First-principles data

CoSnO3 (space group R-3, No. 148), under uniaxial strain of -2% in the [0001] direction | hybrid DFT (HSE06) | mean transverse strain 0.449 %
chalcopyrite CdSnAs2 (space group I-42d), -0.75% biaxial strain in the (110) plane | hybrid DFT (HSE06) | calculated smallest direct gap 0.314 eV [measured: unstrained CdSnAs2 (I-42d): band gap = 0.22 eV (polycrystal, 98% dense, thermal activation of high-temperature resistivity)]
Sr4PBiO (space group I4mm, No. 107) | SCAN+rVV10 | volume 29.1 Å³ per atom
SnTe (space group Pnma, No. 62) | vdW-DF-cx | calculated band gap 0.17 eV [measured: SnTe (NaCl type, Fm-3m): band gap = 0.18 eV (at L)]